Calculated properties

When Ca3Ta2O3S4 (P6_3) is calculated with GGA-PBEsol, the energy of formation is -2.16 eV/atom.

We ran MACE-MPA-0+D3(BJ) (machine-learned potential) on α-perfluoromethane and found that its volume is 15.2 Å³/atom. As measured, it has a volume of 13.28 Å³/atom (diffraction).